DFT results

[MEAM (force field)] CoFe3 (Pmmn, no. 59): bulk modulus = 206 GPa
[PBEsol+DMFT] Ti2GaN (P63/mmc): largest lasting moment of a d shell in the paramagnet = 0.105 μB, largest instantaneous moment of a d shell = 1.548 μB, mass enhancement of the quasiparticles = 1.174
[optB88-vdW] Sb2SSe2, atomically thin sheet, bilayer, 180° twist, Se on top of S: electron affinity = 5.1 eV
[MS1] HfTiAs (I4/mmm), 1 + 1 superlattice: density of states within about 0.4 eV of the Fermi level = 0.714 states/eV per atom
[WC] VZn2Se2S2 (C2, no. 5), (1,1) superlattice: density of states within about 0.4 eV of the Fermi level = 0.314 states/eV per atom, spin polarisation near the Fermi level = 93.64 %, largest spin moment on one atom = 0.963 μB
[MACE-MPA-0 (machine-learned potential)] Ga2AsSb (R-3m, no. 166): energy of formation = 0.0 eV per atom
[OFR2] Hf2CoIrNi2Si6 (R3m), 1 + 1 superlattice: density of states within about 0.4 eV of the Fermi level = 0.332 states/eV per atom
[DFT (r2SCAN)] Ir2YLaAs2 (Imm2, no. 44), (1,1) superlattice: density = 9.963 g/cm³, mean distance to the nearest neighbour = 2.660 Å, lattice constant a = 4.093 Å, lattice constant b = 4.131 Å, lattice constant c = 15.02 Å, mean distance from La to its 12 nearest neighbours = 3.204 Å
[DFT (r2SCAN)] In6AuAgLa2 (P4mm, no. 99), (1,1) superlattice (remark: doubtful): lattice constant c = 12.00 Å
[DFT-PBEsol] SnNiGd (P63/mmc, no. 194): calculated band gap = 0.0 eV
[MACE-MPA-0 (machine-learned potential)] Nb2SiC (P63/mmc, no. 194): volume = 14 Å³ per atom
[DFT (r2SCAN)] orthorhombic Ga2Se3 (Imm2): energy of formation = -0.7 eV per atom [lab value: Ga2Se3 (phase not stated): formation enthalpy = -405.85 kJ/mol (298 K)]
[r2SCAN-L] InTlTi6N2 (P4/mmm, no. 123), (2,2) superlattice: density of states within about 0.4 eV of the Fermi level = 1.077 states/eV per atom
[DFT-PBEsol] FeVMnSi (F-43m, no. 216), (1,1) superlattice (remark: not the ground state): calculated band gap = 0.0 eV
[MS2] AlV2C MAX phase (P63/mmc, no. 194): density of states within about 0.4 eV of the Fermi level = 0.543 states/eV per atom
[DFT (r2SCAN)] CdCoLa2Mg (P4/mmm, no. 123): volume = 27 Å³ per atom
[TM] Cu2GeSe3 (Cc) (remark: doubtful: it includes the strain energy of another functional's geometry): energy of formation = -0.2 eV per atom [lab value: formation enthalpy = -170 kJ/mol (at 298 K, by electromotive force measurements)]
[PBEsol+DMFT] SnCuNi2 (Amm2, no. 38): calculated band gap = 0.0 eV
[r2SCAN+rVV10] Cu3Au-type Ni3Mn: volume = 11 Å³ per atom [lab value: volume = 11.60 Å³/atom (diffraction)]
[vdW-DF-cx] LaGaSe2 (Pmn21) (remark: doubtful: it includes the strain energy of another functional's geometry): energy of formation = -1.5 eV per atom
[DFT-PBEsol] GaAlTe2 (P4/nmm, no. 129), (2,2) superlattice: elastic Debye temperature = 235.4 K
[hybrid DFT (HSE06)] NiFeTa3 (Cmme, no. 67), (2,2) superlattice: net moment = 0.4 μB per atom
[hybrid DFT (HSE06)] TaAsP (Cm): volume = 17 Å³ per atom
[SCAN+rVV10] NbSeSH (R3m, no. 160), (1,1) superlattice: volume = 16 Å³ per atom